{"formula": "SrCaO₂", "sg": "R3̄m", "xc": "DFT-PBEsol", "electron band mass [m₀]": 0.54}
{"formula": "chromium(III) selenide (Cr₂Se₃)", "sg": "R3̄", "case": "+2.25% uniaxial strain along [0001], other dimensions held", "xc": "DFT (LDA)", "D(E) averaged from about 0.2 eV below to about 0.2 eV above E_F [states/eV per atom]": 0.190, "maximum local spin moment [μ_B]": 2.984, "experiment": "unstrained Cr2Se3 (R-3): ordered moment = 2.6 μB (for Cr, 6.5 K, quoted from the magnetic structure study of Adachi et al.)"}
{"formula": "La₂In", "sg": "P6₃/mmc", "xc": "DFT-r2SCAN", "a-axis lattice constant [angstrom]": 5.638, "length of lattice vector c [angstrom]": 7.163, "calculated density [g cm⁻³]": 6.614, "average nearest-neighbor distance [angstrom]": 3.364, "experiment": "a = 5.636, c = 7.065 Å (powder)"}
{"formula": "Al₂AsSb", "sg": "P3m1", "xc": "DFT-PBEsol", "electron band mass [m₀]": 0.10}
{"formula": "Ba₃ZrTi₂O₉", "sg": "P4/mmm", "xc": "SevenNet-0 (machine-learned potential)", "cell volume per atom [Å3/atom]": 13.9}
{"formula": "CdZn2S2Se", "sg": "P3m1", "case": "on the lattice of MgZn2S2Se", "xc": "PBEsol+D3(BJ)", "electron band mass [m₀]": 0.13}
{"formula": "BaLuV₂O₆", "sg": "Cmmm", "xc": "PBE+U", "a-axis lattice constant [angstrom]": 7.521, "lattice parameter b [angstrom]": 8.206, "length of lattice vector c [angstrom]": 7.792}
{"formula": "InAlO₃", "sg": "R3c", "xc": "PW91", "electron band mass [m₀]": 0.27}
{"formula": "rosiaite-type nickel antimonate", "xc": "DFT (LDA)", "maximum local spin moment [μ_B]": 1.572, "experiment": "NiSb2O6 (P42/mnm): ordered moment = 1.6 μB (for Ni, 1.5 K, neutron powder diffraction)"}
{"formula": "ThGeTe", "sg": "I4/mmm", "xc": "DFT-r2SCAN", "min. optical phonon freq. at Γ (imag. as negative) [cm⁻¹]": -113.2}
{"formula": "wurtzite SiGe", "sg": "P6₃mc", "xc": "DFT-HSE06", "theoretical lowest direct bandgap [eV]": 1.115}
{"formula": "alpha-quartz silica", "case": "+2.4% biaxial strain in the (10-10) plane", "xc": "DFT-PBE", "length of lattice vector c [angstrom]": 5.650, "calculated density [g cm⁻³]": 2.373, "average nearest-neighbor distance [angstrom]": 1.638, "shortest Si–neighbor distance in the first coordination shell [angstrom]": 1.636, "longest Si bond length in the first coordination shell [angstrom]": 1.641, "experiment": "unstrained SiO2 (low quartz (trigonal), P3121): a = 4.91, c = 5.4 Å (low-temperature form, called beta in source); unstrained SiO2 (α-quartz (low quartz), P3121): density = 2.65 g/cm³"}